Calculated properties

| Compound | Space group | Functional | Average volume per atom [Å³/atom] | measured |
|---|---|---|---|---|
| Al2VO4 | Imma | r²SCAN+U | 10 | - |
| calcium magnesium telluride CaMg4Te5 | P6_3/mmc, No. 194 | r²SCAN+rVV10 | 27 | - |
| ReCoCu2AuGe | C2/m, No. 12 | DFT-r2SCAN | 14 | - |
| Zn11Fe2O14 | P2/m | r²SCAN+U | 12 | - |
| Sc4CS4 | C2/m, No. 12 | DFT-r2SCAN | 18 | - |
| VAsO4F | Pmmn | r²SCAN+U+rVV10 | 13 | - |
| copper tungsten oxide CuWO3 | P2/c, No. 13 | DFT-r2SCAN | 13 | - |
| Pt2O3 | P-1 | DFT-r2SCAN | 12 | - |
| WFeSi2 | P21 | DFT-r2SCAN | 13 | - |
| MgMnScO4 | Cm | r²SCAN+U | 11 | - |
| AlTiSe3 | Pnma | r²SCAN+rVV10 | 24 | - |
| TiTa3C | Pm | DFT-PBEsol | 15 | - |
| strontium gallium oxide SrGaO | C2/m, No. 12 | DFT-r2SCAN | 20 | - |
| Y2ScZrO5N | P21 | DFT-r2SCAN | 13 | - |
| Ag2ZnSiS4 | Pc | DFT-r2SCAN | 21 | - |
| silver magnesium indium telluride AgMg2InTe4 | I-4, No. 82 | r²SCAN+rVV10 | 33 | - |
| bismuth cobalt gallium oxide BiCoGaO6 | P4_2nm, No. 102 | r²SCAN+U+rVV10 | 11 | - |
| niobium vanadium sulfide NbVS3 | P321, No. 150 | r²SCAN+rVV10 | 17 | - |
| La2Cu2O5 | Pbam | r²SCAN+U | 13 | - |
| molybdenum digermanide (MoGe2) | Fddd, No. 70 | DFT-r2SCAN | 15 | MoGe2 (Pnma): volume 15.65 Å³/atom (diffraction) |
| cobalt hafnium sulfide CoHfS3 | P-3m1, No. 164 | r²SCAN+rVV10 | 21 | - |
| sodium barium bismuth oxide NaBa2BiO | P4/mmm, No. 123 | r²SCAN+rVV10 | 29 | - |
| La2FeRhTe6 | P-1 | r²SCAN+rVV10 | 28 | - |
| sodium chromium nitride NaCr4N4 | I4/m, No. 87 | DFT-r2SCAN | 10 | - |